Calculated properties

compound & space group & system & theory & remark & result & experiment \\
\hline
B1 TiC & - & +1% (111) biaxial strain & PET-OMat-S (machine-learned potential) & - & frequency of the lowest Γ-point optical mode (negative values denote imaginary frequencies) 448.8 1/cm & - \\
orthorhombic CaCl2 & Pnnm & -2% biaxial strain in the (100) plane & DFT-PBEsol & - & frequency of the lowest Γ-point optical mode (negative values denote imaginary frequencies) 47.83 1/cm; orientationally averaged electronic relative permittivity ε$_r$,∞ 2.921; directionally averaged long-wavelength refractive index 1.709 & unstrained CaCl2 (Pnnm): refractive index = 1.52 (at 589 nm, 298 K) \\
Na$_3$As & P6$_3$/mmc & at the lattice parameters of Na$_3$Sb & DFT (LDA) & - & frequency of the lowest Γ-point optical mode (negative values denote imaginary frequencies) 53.78 1/cm & - \\
Ta$_2$Mo$_4$Co$_7$ & R3m & - & MACE-MPA-0 (machine-learned potential) & - & frequency of the lowest Γ-point optical mode (negative values denote imaginary frequencies) 65.86 1/cm & - \\
WMoS$_2$Te$_2$ & P$\bar{6}$m2 & +0.5% uniaxial strain parallel to [0001] & PET-OMAD-S+D3(BJ) (machine-learned potential) & - & frequency of the lowest Γ-point optical mode (negative values denote imaginary frequencies) 35.37 1/cm & - \\
C & Fd-3m & -3% uniaxial strain along [001] & MACE-MPA-0 (machine-learned potential) & - & frequency of the lowest Γ-point optical mode (negative values denote imaginary frequencies) 1172 1/cm & - \\
CdHgS$_2$ & P$\bar{4}$m2 & shear strain of +4.5% between the [110] and [001] directions & DFT-PBEsol & - & frequency of the lowest Γ-point optical mode (negative values denote imaginary frequencies) 34.25 1/cm & - \\
In2PAs & P-4m2 & +1.6% biaxial strain in the (110) plane, other dimensions held & DFT (LDA) & - & frequency of the lowest Γ-point optical mode (negative values denote imaginary frequencies) 59.85 1/cm & - \\
tetragonal SrC$_2$ & - & -3% uniaxial strain parallel to [110] & DFT (r2SCAN) & - & frequency of the lowest Γ-point optical mode (negative values denote imaginary frequencies) 183.6 1/cm & - \\
PtNi$_3$Ge$_4$ & R3 & - & PET-OMat-S (machine-learned potential) & - & frequency of the lowest Γ-point optical mode (negative values denote imaginary frequencies) 64.92 1/cm & - \\
CaAl$_2$PbO$_6$ & P4/mmm & - & MACE-MPA-0 (machine-learned potential) & - & frequency of the lowest Γ-point optical mode (negative values denote imaginary frequencies) -72.11 1/cm & - \\
O3-NaCrO2 & R-3m & -3% uniaxial strain along [1-100], other dimensions held & MACE-MPA-0+D3(BJ) (machine-learned potential) & not the ground state & frequency of the lowest Γ-point optical mode (negative values denote imaginary frequencies) 186.9 1/cm & - \\
TlCl & Cmcm & (100) in-plane biaxial strain of +1%, no out-of-plane cell relaxation & DFT-PBEsol & - & frequency of the lowest Γ-point optical mode (negative values denote imaginary frequencies) 21.31 1/cm; orientationally averaged electronic relative permittivity ε$_r$,∞ 5.198; directionally averaged long-wavelength refractive index 2.280 & unstrained TlCl (Pm-3m): electronic permittivity = 5.19, refractive index = 2.198 (at 750 nm) \\
Al3PAs2 & Imm2 & - & GFN1-xTB (tight binding) & - & frequency of the lowest Γ-point optical mode (negative values denote imaginary frequencies) 68.00 1/cm & - \\
CoNiGeSi & Pm & - & MACE-MPA-0 (machine-learned potential) & - & frequency of the lowest Γ-point optical mode (negative values denote imaginary frequencies) 129.9 1/cm & - \\
Al$_4$SbAs$_3$ & P$\bar{4}$3m & +1.5% (001) biaxial strain & GFN1-xTB (tight binding) & - & frequency of the lowest Γ-point optical mode (negative values denote imaginary frequencies) 14.91 1/cm & - \\
monoclinic InSe & - & (010) in-plane biaxial strain of +2.25%, no out-of-plane cell relaxation & PBE+D3(BJ) & - & frequency of the lowest Γ-point optical mode (negative values denote imaginary frequencies) 51.85 1/cm & - \\
HfMo$_2$CN$_2$ & P3m1 & - & PET-OMat-S (machine-learned potential) & - & frequency of the lowest Γ-point optical mode (negative values denote imaginary frequencies) 89.29 1/cm & - \\
Ta2N & P-3m1 & - & PET-OMat-S (machine-learned potential) & - & frequency of the lowest Γ-point optical mode (negative values denote imaginary frequencies) 60.67 1/cm & - \\
ZnO & F-43m & -3% biaxial strain in the (110) plane & WC & - & frequency of the lowest Γ-point optical mode (negative values denote imaginary frequencies) 394.7 1/cm & - \\
calcite-type AlBO$_3$ & - & - & CHGNet 0.3.0 (machine-learned potential) & - & frequency of the lowest Γ-point optical mode (negative values denote imaginary frequencies) 251.7 1/cm & - \\
Hg$_5$S$_3$Se$_2$ & I$\bar{4}$m2 & - & DFT (LDA) & - & frequency of the lowest Γ-point optical mode (negative values denote imaginary frequencies) 17.05 1/cm & - \\
InAgO & F$\bar{4}$3m & - & DFT-PBE & - & frequency of the lowest Γ-point optical mode (negative values denote imaginary frequencies) 94.45 1/cm & - \\
Zr3Ta3Sb4 & Amm2 & - & PET-OMat-S (machine-learned potential) & - & frequency of the lowest Γ-point optical mode (negative values denote imaginary frequencies) 63.86 1/cm & - \\